monoclinic Ta2Se3 (space group P2_1/m, No. 11), (10-1) facet / r2SCAN / E_vac − EF 4.6 eV
Cs8PdI6 (space group I4/mmm), (111) surface / r2SCAN+rVV10 / E_surf 0.2 J/m²
tetragonal KGaGeSe4 (space group I-4, No. 82) / r2SCAN+rVV10 / bulk modulus B 21 GPa
tetragonal MgPdAu2 (space group P4/mmm, No. 123) / r2SCAN / mass per unit volume 13.33 g/cm3 / formation energy ΔEcp relative to the most competing phases -30 meV per atom / atomisation energy per atom 3.68 eV per atom / electronic DOS g(EF) 0.19 per eV per atom
tetragonal KMn8O16 (space group P4/n, No. 85) / PBEsol / bulk modulus B 146 GPa
triclinic Fr2Mo2O7 (space group P-1, No. 2) / r2SCAN / magnetization M 0.0 Bohr magnetons per atom
PbCo7F16 (space group I422) / r2SCAN+U / magnetization M 0.1 Bohr magnetons per atom
trigonal BiScSnO6 (space group P321, No. 150) / r2SCAN+rVV10 / V/N 12 A^3/atom
monoclinic Si4B6O17 (space group C2, No. 5) / r2SCAN+rVV10 / calculated energy gap 6.1 eV
orthorhombic Pt5Ga3 (space group Cmmm, No. 65), (221) facet / r2SCAN / E_vac − EF 5.1 eV
trigonal Sr5Nb4O15 (space group P-3c1, No. 165) / HSE06 / calculated energy gap 4.4 eV [measured: optical gap = 4.04 eV (at an unstated temperature, from the onset of diffuse reflectance, on a powder)]
NaPd5 (space group P6/mmm), (30-31) surface / r2SCAN / E_surf 1.2 J/m²
NiVTcO7 (space group R-3) / r2SCAN+U+rVV10 / strongest IR peak position 694 cm^-1 / IR intensity of the strongest mode 2981 km/mol per formula unit / total integrated infrared absorption intensity per unit volume 66.37 km/mol per Å³ / strength of the most intense infrared absorption line normalised to the summed strength of all lines 37 % / maximum phonon frequency ω_max at the Gamma point (no NAC) 1007 cm^-1
rhombohedral Lu3AlO6 (space group R-3, No. 148) / r2SCAN / V/N 12 A^3/atom
ternary skutterudite Rh2Ge3Se3 (space group R-3) / HSE06 / calculated energy gap 1.0 eV
monoclinic Y4Ta12O35S (space group Cm, No. 8) / r2SCANh / formation energy -3.2 eV per atom